DFT-LDA predicts that TiRu₂Al intermetallic (Fm3̄m, No. 225) (fixed TiNi₂Al cell) has a DOS within ~0.2 eV of EF of 0.791 states/eV per atom and a mean magnitude of the group velocity on the Fermi surface of 3.778 10⁵ m/s.
r2SCAN meta-GGA gives RuB2-type osmium diboride (+1.2% (010) biaxial strain) a DOS within ~0.2 eV of EF of 0.194 states/eV per atom, a directionally averaged bare plasma frequency of 4.592 eV, a bulk resistivity × MFP, directional mean of 15.49 10⁻¹⁶ Ω m², a strain energy of 5.616 meV/atom and an average in-plane stress (σxx + σyy)/2 (tensile > 0) of 7.937 GPa.
DFT (PBEsol) predicts that AgAl₃ intermetallic (Cmmm, No. 65) has a DOS within ~0.2 eV of EF of 0.354 states/eV per atom, a G_VRH of 31.83 GPa, a polycrystalline Young's modulus (Hill) of 85.73 GPa, a Poisson's ratio (Voigt–Reuss–Hill average) of 0.347, a longitudinal acoustic velocity (polycrystalline average) of 5.308 km s⁻¹ and a polycrystalline shear wave velocity of 2.572 km s⁻¹.
DFT (PBE) gives hcp Mg (P63/mmc) a DOS within ~0.2 eV of EF of 0.380 states/eV per atom.
In the lab, Na (Im-3m) shows a shear modulus of 2.1 GPa (Voigt-Reuss-Hill average of measured elastic constants). In the lab, Na (bcc, Im-3m) shows a Young's modulus of 6.8 GPa (298 K). DFT (PBEsol) predicts that Na (P63/mmc) has a DOS within ~0.2 eV of EF of 0.465 states/eV per atom, a mean magnitude of the group velocity on the Fermi surface of 10.60 10⁵ m/s, a G_VRH of 2.98 GPa, a polycrystalline Young's modulus (Hill) of 7.92 GPa, a single-crystal elastic constant C11 of 12.90 GPa and a single-crystal elastic constant C12 of 7.87 GPa.
DFT (PBEsol) predicts that Ga₄NAs₃ (P4̄3m, No. 215) has a DOS within ~0.2 eV of EF of 0.130 states/eV per atom, a G_VRH of 43.06 GPa, a polycrystalline Young's modulus (Hill) of 110.3 GPa, a single-crystal elastic constant C11 of 126.0 GPa, a single-crystal elastic constant C12 of 63.17 GPa and a single-crystal elastic constant C44 of 53.21 GPa.
In experiments on unstrained In (I4/mmm), the plasma energy is 10.9 eV (unrestricted Drude plus two-Lorentz fit). AM05 predicts that indium (I4/mmm, No. 139) (uniaxial strain ∥ [100]: +3%) has a DOS within ~0.2 eV of EF of 0.442 states/eV per atom, a mean magnitude of the group velocity on the Fermi surface of 15.25 10⁵ m/s, a directionally averaged bare plasma frequency of 10.79 eV, a bulk resistivity × MFP, directional mean of 6.943 10⁻¹⁶ Ω m² and a uniaxial stress σ (positive in tension) of 0.163 GPa.
rSCAN predicts that α-MoB2 (P6/mmm) has a DOS within ~0.2 eV of EF of 0.480 states/eV per atom and a mean magnitude of the group velocity on the Fermi surface of 6.599 10⁵ m/s.
DFT-LDA predicts that L10 TiGa has a DOS within ~0.2 eV of EF of 0.684 states/eV per atom, a mean magnitude of the group velocity on the Fermi surface of 4.249 10⁵ m/s, a directionally averaged bare plasma frequency of 5.024 eV, an in-plane Drude plasma frequency of 5.331 eV, a Drude plasma energy ħω_p along the c axis of 4.345 eV and a bulk resistivity × MFP, directional mean of 9.269 10⁻¹⁶ Ω m².
DFT (PBEsol) predicts that B1 cadmium selenide (remark: doubtful) has a DOS within ~0.2 eV of EF of 0.205 states/eV per atom.
DFT (PBEsol) predicts that HfRu3 (Pm-3m) has a DOS within ~0.2 eV of EF of 1.125 states/eV per atom and a mean magnitude of the group velocity on the Fermi surface of 4.505 10⁵ m/s.
r2SCAN meta-GGA predicts that TaNb₂CN₂ (P6̄m2, No. 187) has a DOS within ~0.2 eV of EF of 0.396 states/eV per atom.